Computed values

HSE06@PBE predicts that the (001) surface plane of stishovite (SiO2) (P4_2/mnm) (8.1 Å thick) has a calculated band gap of 4.44 eV. In experiments on bulk SiO2 (P42/mnm), the optical gap is 8.75 eV (single crystal, 290 K, optical absorption threshold).
DFT (PBE) predicts that a freestanding sheet of ordered TiS0.5TeSe0.5 has a calculated band gap of 0.00 eV.
DFT-LDA gives As2S2Te (I4_1md) a calculated band gap of 1.28 eV.
DFT (PBE) gives wurtzite InP a calculated band gap of 0.50 eV. Measurements on InP (P63mc) find a band gap of 1.42 eV (nanostructure, 300 K, photoluminescence).
HSE06@PBE gives rhombohedral GeSe a calculated band gap of 0.58 eV. When GeSe (Pnma) is measured, the band gap is 1.13 eV (single crystal, room-temperature absorption).
HSE06@PBE gives alpha-PbO2-type GeO2 (Pbcn) a calculated band gap of 3.64 eV. As measured, GeO2 (rutile, P42/mnm) has a band gap of 4.68 eV (10 K, optical absorption).
hybrid DFT (HSE06) predicts that a sheet of WS2 (P63/mmc) (1 layer) has a calculated band gap of 2.43 eV. In experiments on WS2 (2H monolayer, P63/mmc), the optical gap is 1.95 eV (monolayer, film, 280 K, photoluminescence).
hybrid DFT (HSE06) gives ordered Hg0.5Cd0.5Se0.5Te0.5 (R3m) a calculated band gap of 0.30 eV.
DFT (PBE) predicts that the (001) surface plane of rock salt ScN (8.9 Å thick) (remark: doubtful: so small a gap may close between the k-points) has a calculated band gap of 0.04 eV. As measured, bulk ScN (Fm-3m) has a band gap of 0.9 eV.
hybrid DFT (HSE06) predicts that BSb (F-43m) has a calculated band gap of 1.31 eV.
vdW-DF-cx predicts that the (001) surface plane of Ni3Al4 (C2/m) (9.0 Å thick) has a calculated band gap of 0.00 eV.
HSE06@PBE gives the (10-10) surface plane of BaCP2 (R-3m) (6.0 Å thick) a calculated band gap of 0.45 eV.
DFT (PBE) predicts that the (001) surface plane of pseudobrookite-type Ti3O5 (9.7 Å thick) has a calculated band gap of 0.00 eV. Experimentally, bulk Ti3O5 (C2/m) has a band gap of 0.3 eV (single crystal, 295 K, onset of optical conductivity from polarized reflectivity).
HSE06@PBE predicts that the (11-20) surface plane of GaAlO3 (R3c) (7.4 Å thick) has a calculated band gap of 3.80 eV. Experimentally, GaAlO3 (alloy, R-3c) has a band gap of 6.45 eV (film, XPS energy-loss onset).
HSE06@PBE predicts that BiSbSTe2 (R3m) has a calculated band gap of 0.15 eV.
AM05 gives Hf3CN2 (Immm) a calculated band gap of 0.00 eV.